crystal & space group & case & lab value & method & remark & result \\
\hline
Sn2Pb2S2TeSe & Pm & +1.2% uniaxial strain along [100] & - & rVV10 & without LO-TO splitting & maximum zone-center phonon frequency (no LO-TO splitting) 241 cm-1 \\
tetragonal FePt$_{2}$Cu & No. 123 & - & - & SOGGA & - & E$_{f}$ -0.19 eV/atom \\
trigonal YSc$_{2}$S$_{3}$ & No. 164 & - & - & HSE06 & - & average volume per atom 18.5 Å3/atom \\
monoclinic CuAgCdGeS$_{2}$Te$_{2}$ & No. 5 & - & - & HISS & - & theoretical E$_{g}$ 1.10 eV \\
hexagonal Zr$_{4}$AuSnC$_{2}$ & No. 187 & - & - & r2SCAN+D3(BJ)+SOC & - & D(E) averaged from about 0.2 eV below to about 0.2 eV above E$_{F}$ 0.553 states/eV per atom \\
3R-WSe2 & R3m & - & WSe2 (P63/mmc): smallest direct gap 1.62 eV (spectroscopic ellipsometry) & B1WC & - & theoretical smallest direct gap 2.455 eV \\
Pt5AgSi & P4/mmm & - & - & HSE06 & - & D(E) averaged from about 0.2 eV below to about 0.2 eV above E$_{F}$ 0.606 states/eV per atom \\
rhombohedral TlAsTe$_{2}$ & No. 160 & - & - & HSE06 & - & E$_{f}$ -0.11 eV/atom \\
tetragonal CoAuNi & No. 107 & - & - & SCAN & - & D(E) averaged from about 0.2 eV below to about 0.2 eV above E$_{F}$ 0.747 states/eV per atom; average electron speed at the Fermi level 3.619 10⁵ m/s; electron spin polarization in an energy window around E$_{F}$ -65.57 %; highest spin moment of any atom 1.928 Bohr magnetons \\
Ba2Lu2O5 & P4/mmm & at 12 GPa & - & r2SCAN & - & relative volume change -9.371 % \\
SiGeO4 & Cc & +1.6% biaxial strain in the (001) plane, other dimensions held & - & HSE06 & - & theoretical smallest direct gap 6.608 eV \\
SrSn4 & I4/mmm & - & - & HSE06 & - & D(E) averaged from about 0.2 eV below to about 0.2 eV above E$_{F}$ 0.359 states/eV per atom \\